Simulation summary

Ti5Pb3 in Cmmm by DFT (r2SCAN) (remark: doubtful: the average over energy may be far from the value at the Fermi level itself, and can even change the other way) → DOS near E_F (about ±0.2 eV) 1.058 states/eV per atom
orthorhombic FeSc3O6 in Cmc21, AFM, alternating (001) planes by WC → largest atomic spin magnetic moment 3.861 μB
monoclinic Al5IrTi2 in C2/m by v2-sregTM → DOS near E_F (about ±0.2 eV) 0.517 states/eV per atom
ZrNbGe in P4/nmm by DFT (r2SCAN) → crystallographic density D_x 7.615 g/cm3, average nearest-neighbor distance ⟨d_NN⟩ 2.770 Å, lattice parameter along the a axis 3.847 Å, c lattice constant 7.566 Å, mean bond length between the Nb site and its 8 nearest neighbours 2.743 Å
orthorhombic PdSc3 in Cmcm by PET-OMat-S (machine-learned potential) → minimum optical phonon frequency ω_min at the Γ point (imaginary modes negative) 71.04 cm-1
cubic Cu3As in Pm-3m by DFT (PBEsol) → mean atomic volume 22.8 Å^3/atom; vs experiment: Cu3As (P-3c1): volume = 13.48 Å³/atom (diffraction)
triclinic Al3In3P2Sb3As in P1 by DFT (r2SCAN) → mean atomic volume 27.7 Å^3/atom
hexagonal GaMgB4 in P6/mmm by DFT (r2SCAN) → DOS near E_F (about ±0.2 eV) 0.138 states/eV per atom